First-principles data

PdAg3 (space group Pm-3m) by vdW-DF3-opt2 -> average volume per atom 16.6 Å3/atom
ScPdCu (space group I4mm) by PET-MAD-S 1.6 (machine-learned potential) -> average volume per atom 15.8 Å3/atom
C (space group R-3m), +2.4% uniaxial strain along [0001] by rVV10 -> average volume per atom 9.3 Å3/atom [expt.: unstrained C (Fd-3m): volume = 5.67 Å³/atom (293 K, diffraction)]
FrLuO2 (space group P6_3/mmc) by r²SCAN+D3(BJ) -> average volume per atom 18.3 Å3/atom
HfCoNiSi3 (space group R3m), +1% biaxial strain in the (0001) plane by DFT-LDA -> average volume per atom 14.2 Å3/atom
NbW (space group Cmmm) by HSE06 hybrid DFT -> average volume per atom 16.6 Å3/atom
LiYI4 (space group P2/m) by rVV10 -> average volume per atom 36.9 Å3/atom
m-LaNbO4 by r2SCAN meta-GGA -> average volume per atom 14.0 Å3/atom [expt.: volume = 13.95 Å³/atom (diffraction)]
Sr2SH2 (space group I4/mmm) by PET-MAD-S 1.6+D3(BJ) (machine-learned potential) -> average volume per atom 18.5 Å3/atom
LiAl2S3I (space group Cm) by r2SCAN meta-GGA -> average volume per atom 23.8 Å3/atom
CoAlGe (space group P4/nmm) by PET-OMat-S (machine-learned potential) -> average volume per atom 14.3 Å3/atom
HfPdAgSn (space group F-43m) by LAK -> average volume per atom 19.4 Å3/atom
pyrophyllite dehydroxylate (Al2Si4O11) by r²SCAN+D3(BJ) -> average volume per atom 12.8 Å3/atom [expt.: volume = 13.02 Å³/atom (diffraction)]
Rb2Ag2SeTe (space group P-6m2), (10-10)-plane biaxial strain: -2% by r2SCAN meta-GGA -> average volume per atom 31.3 Å3/atom
TiWTaC3 (space group P3m1) by DFT (PBEsol) -> average volume per atom 10.3 Å3/atom
Mo2SeTe3 (space group Pm), uniaxial strain ε = +1.5% along [100] by DFT-LDA -> average volume per atom 23.3 Å3/atom